DFT results

compound & space group & case & functional & remark & result & lab value \\
\hline
trirutile Ta₂VO₆ & - & - & r2SCAN+SOC & not the ground state & largest spin moment on one atom 2.442 μB; largest orbital moment on one atom, in size 0.041 μB & - \\
C₁₂H₁₀CuN₁₂ & P1̄ & - & LDA & - & largest spin moment on one atom 0.553 μB & - \\
Mo₂VSe₂Te₄ & P3m1 & (0001) in-plane biaxial strain of +1% & HSE06 & - & largest spin moment on one atom 1.427 μB & - \\
PrSCl & P4/nmm & - & PBEsol & - & largest spin moment on one atom 1.924 μB & - \\
MnI₃ & P6₃/mcm & collinear uudd ordering & LDA & - & largest spin moment on one atom 3.628 μB; energy relative to the parallel start 18.26 meV per Mn atom & - \\
VOF₂ & Imm2 & collinear uudd ordering & B3LYP & - & largest spin moment on one atom 1.064 μB; energy relative to the parallel start -0.130 meV per V atom & - \\
NiC₂N₂SeS & Cm & UUD spin structure & revM06 & - & largest spin moment on one atom 1.623 μB & - \\
1T-VTe₂ & P3̄m1 & FM ordering & HSE06+D3(BJ) & - & largest spin moment on one atom 1.810 μB & - \\
C14H8Fe2N6O4S4 & P-1 & - & rVV10 & - & largest spin moment on one atom 1.041 μB & - \\
MnLi₂SiTe₄ & I4̄2m & - & TASK & - & largest spin moment on one atom 4.497 μB & - \\
gamma-Ni₂SiO₄ & - & - & HSEsol & - & largest spin moment on one atom 1.702 μB & Ni2SiO4 (Pnma): ordered moment = 2.03 μB (for Ni, 2 K, neutron powder diffraction) \\
CrRuP & Pnma & - & LMBJ & - & largest spin moment on one atom 2.711 μB & - \\
Ge₂MnSe₄ & C2/m & UUD spin structure & LDA (VWN) & - & largest spin moment on one atom 3.017 μB & - \\
MnBeSeTe & P3m1 & lattice parameters set to ZnBeSeTe values & HSE06 & - & largest spin moment on one atom 4.477 μB & - \\
Ti₂Ag₂CoCuAl₂ & P4̄m2 & - & PBEsol+SOC & doubtful & largest spin moment on one atom 0.387 μB & - \\
Ag2FeCuP2O8 & P-4 & -1.5% uniaxial strain along [001] & PBEsol & - & largest spin moment on one atom 3.527 μB; energy relative to the unstrained cell 0.103 meV/atom; uniaxial stress, positive in tension -0.181 GPa & - \\
La₆IrO₁₂ & R3̄ & (0001) in-plane biaxial strain of +3% & mBEEF & - & largest spin moment on one atom 1.589 μB & - \\
Ni₂GeO₄ & Fd3̄m & uniaxially strained by -1.5% along [110] & r2SCAN & - & largest spin moment on one atom 1.658 μB; energy relative to the unstrained cell 1.792 meV/atom; uniaxial stress, positive in tension -3.638 GPa & unstrained Ni2GeO4 (cubic, Fd-3m): ordered moment = 2.2 μB (for Ni, 4.2 K) \\
LiCrS2 & C2/m & at 6 GPa & r2SCAN & - & largest spin moment on one atom 2.816 μB & LiCrS2 (P-3m1) at ambient pressure: ordered moment = 2.26 μB (for Cr, powder neutron diffraction) \\
Cr₄ZrSe₈ & P3̄m1 & lattice parameters set to Cr₄TiSe₈ values & HSE06 & - & largest spin moment on one atom 3.052 μB & - \\
CdMnS₂ & Cm & (100) in-plane biaxial strain of -0.5% & HSE06 & - & largest spin moment on one atom 4.404 μB & - \\
VSnPtSe6 & Cm & spins alternating (010) planes & HSE12 & - & largest spin moment on one atom 1.899 μB & - \\
ZnVAlO₄ & Imma & FM ordering & HSE06 & - & largest spin moment on one atom 1.870 μB & - \\
O & P4₂/mnm & - & vdW-DF-cx & - & largest spin moment on one atom 1.000 μB & - \\
kagome LuMn6Sn6 & P6/mmm & - & PBE & - & largest spin moment on one atom 2.320 μB & ordered moment = 2.14 μB (for Mn, 2 K, neutron diffraction) \\
TiMoS2Te2 & P-6m2 & +2.25% biaxial strain in the (0001) plane & HSE06 & - & largest spin moment on one atom 0.071 μB & - \\
BiFeO3 & P4mm & +3% uniaxial strain along [100] & rev-vdW-DF2 & - & largest spin moment on one atom 3.670 μB; energy relative to the unstrained cell 4.866 meV/atom; uniaxial stress, positive in tension 4.086 GPa & unstrained BiFeO3 (rhombohedrally distorted perovskite, R3c): ordered moment = 4.11 μB (single crystal, for Fe) \\
Ba2IrZnO6 & Fm-3m & - & HSE06 & - & largest spin moment on one atom 1.612 μB & - \\
NiZrGeAs & P4/nmm & pressure: 4 GPa & LDA & - & largest spin moment on one atom 0.001 μB & - \\
ordered Ba₀.₅Sr₀.₅Mn₂O₃ & C2/m & - & HSE06 & - & largest spin moment on one atom 4.492 μB & - \\
LaCoAl₂ & Cmcm & - & PBE & - & largest spin moment on one atom 0.000 μB & - \\
α-NiMoO₄ & - & ε_biax = +2.4% in the (100) plane, all other strains zero & BLYP & - & largest spin moment on one atom 1.548 μB & unstrained NiMoO4 (C2/m): ordered moment = 1.62 μB (for Ni, 1.5 K, neutron powder diffraction) \\